PET-MAD-S 1.6 (machine-learned potential) run on Tl₆Zr (space group Fm3̄m, #225), at the lattice parameters of ZrIn₆ finished: bulk modulus = 69 GPa
N12 run on FeSmGe (space group P4/nmm, #129) (remark: doubtful: it includes the strain energy of another functional's geometry) finished: formation energy = -0.49 eV/atom
rVV10 run on RuEuAs (space group P4/nmm, #129) finished: transverse speed of sound in a polycrystal = 2.228 km/s, elastic Debye temperature = 266.0 K
DFT (PBEsol) run on Li10SiP2Se12 (space group P42mc), +1% uniaxial strain along [100] finished: energy relative to the unstrained cell = 0.183 meV/atom, uniaxial stress, positive in tension = 0.272 GPa
HSE06+D3 run on C₂H₅F₆N₂Sb (space group P2₁/c, #14) finished: mean electron effective mass = 1.23 m_e
TASK run on MgZnSiAl₂ (space group I4mm, #107) finished: reflectance at 589 nm = 36.14 %, refractive index at 589 nm = 3.649, extinction coefficient at 589 nm = 1.115, extinction coefficient at 193 nm = 2.490
SevenNet-l3i5 (machine-learned potential) run on La₂SmO₄Cl (space group P4/mmm, #123) (remark: without LO-TO splitting) finished: highest zone-center phonon frequency = 520 cm-1
HSE06 hybrid DFT run on Ga₄Pd₂Sc (space group R3̄m, #166), +1% [112̄0] uniaxial strain finished: volume = 16.8 Å³/atom
r2SCAN meta-GGA run on Zn₂Ag₂Sr₃Sb₄ (space group P3̄m1, #164), +6.75% [11̄00]/[0001] shear strain finished: density of states within about 0.4 eV of the Fermi level = 0.067 states/eV per atom, energy relative to the unstrained cell = 7.448 meV/atom, shear stress = 1.287 GPa
DFT (PBEsol) run on ordered Hf₀.₅Zr₀.₅O₂ (space group Pc, #7) finished: formation energy = -3.61 eV/atom
rMS-RPBEl run on AlW₄Mo₅ (space group P4/mmm, #123) finished: density of states within about 0.2 eV of the Fermi level = 0.682 states/eV per atom
r2SCAN meta-GGA run on ordered CdS₀.₈Se₀.₂ (space group R3m, #160), (0001) in-plane biaxial strain of -1% finished: strain normal to the (0001) plane = 0.919 %
HSE12 run on ordered Hf₀.₅Zr₁.₅MoSi₂ (space group Amm2, #38), (001) in-plane biaxial strain of -1% finished: volume = 16.6 Å³/atom
r2SCAN+rVV10 run on CdPb₃S₄ (space group Amm2, #38) finished: mean electron effective mass = 0.18 m_e
r2SCAN meta-GGA run on ordered Zr₀.₅Ti₀.₅Se₂ (space group C2/m, #12) finished: volume = 25.3 Å³/atom; vs experiment: Zr0.5Ti0.5Se2 (P2/m): volume = 23.13 Å³/atom (diffraction)
DFT (PBEsol) run on GaIn₂Zn₂Ge (space group P1̄, #2), ordered P1̄ structure with 33% unlike-atom pairs finished: density of states within about 0.4 eV of the Fermi level = 0.354 states/eV per atom, energy relative to the P1 order = 1.524 meV/atom
PET-MAD-S 1.6 (machine-learned potential) run on Na₅HF₄ (space group C2/m, #12) finished: bulk modulus = 43 GPa
DFT (PBEsol) run on Hg₆Se₅Te (space group P3̄m1, #164) finished: volume = 23.6 Å³/atom
PBEsol+D3(BJ) run on calcium selenate (space group I4₁/a, #88) finished: mean electron effective mass = 0.55 m_e
HSE06 hybrid DFT run on ZrAl2 (space group P6222), on the lattice of ZrSi2 finished: calculated band gap = 0.00 eV; vs experiment: unstrained ZrAl2 (P63/mmc): band gap = 0 eV (a metal, no gap)
HSE06+D3(BJ) run on C₁₂H₈Br₂AgN₄ (space group P1̄, #2) (remark: doubtful: a missing or small moment may come from starting with too little spin, or none) finished: density of states within about 0.4 eV of the Fermi level = 0.104 states/eV per atom
DFT (PBEsol) run on BiTlCuCs (space group R3m, #160) finished: density of states within about 0.2 eV of the Fermi level = 0.250 states/eV per atom, mean Fermi velocity = 4.160 10⁵ m/s
MACE-MPA-0 (machine-learned potential) run on Hf₂PbSrO₆ (space group Pmma, #51), ordered Pmma structure with 67% unlike-atom pairs finished: formation energy = -3.14 eV/atom
DFT-LDA run on ordered GeSe₀.₅Te₀.₅ (space group Pmn2₁, #31) (remark: doubtful: it includes the strain energy of another functional's geometry) finished: formation energy = -0.09 eV/atom